Calculated properties

formula & symmetry & system & measured & method & result \\
\hline
Ni2PbNaTe2 & P63/mmc, no. 194 & - & - & r2SCAN & density 7.47 g/cm³; energy above competing phases 110 meV/atom; cohesive energy 3.33 eV/atom; states at Fermi level 0.42 per eV per atom \\
BeHgTe2 & I-42d, no. 122 & - & - & G0W0 with spin-orbit coupling & theoretical band gap 1.78 eV \\
hexagonal Li2O2 & - & (10-10) surface & - & r2SCAN & surface energy 0.71 J/m2 \\
Sn2Cu2Ir3Hf3Sc2Sb3 & R3m, no. 160 & - & - & r2SCAN & energy of formation -0.85 eV/atom \\
Bi2Ba4O & I4mm, no. 107 & - & - & HSE06 & theoretical least direct gap 1.07 eV; theoretical band gap with spin-orbit coupling 0.49 eV \\
Sr5As2O8 & Pmn21 & - & - & HSE06 & energy of formation -2.39 eV/atom \\
RuSn2SrBa3O10 & Cmc21, no. 36 & (010) surface & - & r2SCAN & surface energy 0.78 J/m2 \\
TiCaO3 & R-3, no. 148 & - & TiCaO3 (Pnma): shear modulus = 106 GPa (ultrasonic interferometry) & r2SCAN & shear modulus 66 GPa; Young's modulus 173 GPa \\
Ti4InN5 & C2/m, no. 12 & - & - & r2SCAN & net moment 0.00 μB/atom \\
Cd4Ti2N & P-3m1, no. 164 & - & - & r2SCAN & mean surface energy of the equilibrium shape 0.89 J/m²; share of the equilibrium shape on its main form of face 41 %; flatness of the equilibrium shape 1.64; elongation of the equilibrium shape 1; sphericity of the equilibrium shape 0.85; formation energy of a 5 nm particle -0.517 eV per atom \\
Au4Cu6Pt8Ru9 & Cm, no. 8 & - & - & r2SCAN & volume 14.3 Å³/atom \\
SnMg2O4 & P4122, no. 91 & - & - & r2SCAN+rVV10 & shear modulus 75 GPa; Young's modulus 192 GPa \\
Cd2Hg2TeS3 & Cmm2, no. 35 & - & - & r2SCAN+rVV10 & net moment 0.00 μB/atom \\
Zr9Hg4N6 & R-3m, no. 166 & - & - & r2SCAN & volume 15.8 Å³/atom \\
Al2Ga2MnRe3Si4 & P4mm, no. 99 & - & - & r2SCAN & volume 13.2 Å³/atom \\
BiRhHf15Ti7O48 & Cmm2 & - & - & r2SCANh & net moment 0.00 μB/atom \\
VSb2I2 & R-3m & - & - & HSE06 & theoretical band gap 0.18 eV \\
SnIn2CrAs4 & I-42m, no. 121 & (112) surface & - & r2SCAN+rVV10 & surface energy 0.72 J/m2 \\
GaAlTe2 & Cmc21 & - & - & an optimally tuned hybrid (PBE-based, with a spin-orbit correction) & theoretical excess of the least direct gap over the band gap, by the optimally tuned hybrid 0.00 eV \\
Rh8H7 & Fm-3m, no. 225 & - & - & PBEsol & volume 8.3 Å³/atom \\
MgGa2TeSe3 & P1 & start: r²SCAN & - & GW (G0W0 from r2SCAN) & theoretical band gap 3.08 eV \\
CoVB & Pnma, no. 62 & - & - & PBEsol & volume 9.2 Å³/atom \\
ZnHgO2 & R-3m, no. 166 & - & - & r2SCAN & density 9.20 g/cm³; energy above competing phases 58 meV/atom; cohesive energy 2.87 eV/atom \\
Bi2Pd5Hf & I4/mmm, no. 139 & - & - & r2SCAN & shear modulus 27 GPa; Young's modulus 69 GPa \\